Computed values

1. PtAu3, (110) slab, about 8 Å thick ({100} on the underlying cubic axes), with Cu for the outermost Au: DFT (PBEsol) workfunction 4.8 eV
2. hexagonal ordered Hf0.5Zr0.5Re2 (space group P6_3mc): r2SCAN meta-GGA average DOS within approximately ±0.4 eV of the Fermi level 0.821 states/eV per atom, excess enthalpy over a mechanical mixture of P63/mmc HfRe2 and P63/mmc ZrRe2 0.423 meV atom⁻¹
3. NaErO2 (space group R-3m): PET-OMat-S (machine-learned potential) atomic volume 14 Å3/atom; vs measured: volume = 13.72 Å³/atom (diffraction)
4. PbFCl-type zirconium oxide sulfide, neutral O monovacancy, 24-atom cell: vdW-DF-cx theoretical largest gap near EF 1.119 eV, theoretical highest occupied to lowest unoccupied eigenvalue gap 1.119 eV
5. Mg2Ge3O8 (space group P63mc), Zn substituting for Mg (4-fold site), 1 in 4: r2SCAN meta-GGA a-axis lattice constant 5.750 Å, c 9.304 Å, mean dopant–neighbour distance over the 4 closest atoms 1.952 Å, relative change in mean atomic volume -0.120 %
6. rhombohedral Al4ZrTi2O12 (space group R-3): SevenNet-l3i5 (machine-learned potential) elastic stiffness coefficient c44 113.4 GPa, highest zone-center phonon frequency of the computed cell 799.3 cm^-1, excess enthalpy over a mechanical mixture of R-3 Al4Ti3O12 and R-3 Al4Zr3O12 -30.02 meV atom⁻¹, Poisson's ratio (Voigt–Reuss–Hill average) 0.287, vL (polycrystal) 9.132 km/s, speed of sound (shear waves, polycrystal) 4.994 km/s
7. NaIO3 (space group Pnma), (100) surface, 9.6 Å film: SCAN+rVV10 conduction band minimum below the vacuum level 3.2 eV
8. tetragonal LaIrSbO (space group P4/nmm): SevenNet-l3i5 (machine-learned potential) (remark: without LO-TO splitting) highest optical phonon frequency at Γ 370 cm^-1
9. Ba2Cu2SSe2 (space group C2/m), Pb substituting for Cu, 1 in 8: PET-OMat-S (machine-learned potential) ΔE_sub 0.7 eV
10. orthorhombic MgCd2HgTe4 (space group Amm2), neutral Mg monovacancy, 32-atom cell, from the pure elements: HSE06 hybrid DFT (remark: doubtful: it includes the strain energy of another functional's geometry) formation energy E_f 4.4 eV
11. monoclinic Ni6MnFe5 (space group Cm): MEAM (force field) K0 175 GPa
12. hexagonal Zr6IrSn2 (space group P-62m), Pb atom occupying a Sn lattice site, 1 in 6: DFT (PBEsol) average DOS within approximately ±0.4 eV of the Fermi level 0.996 states/eV per atom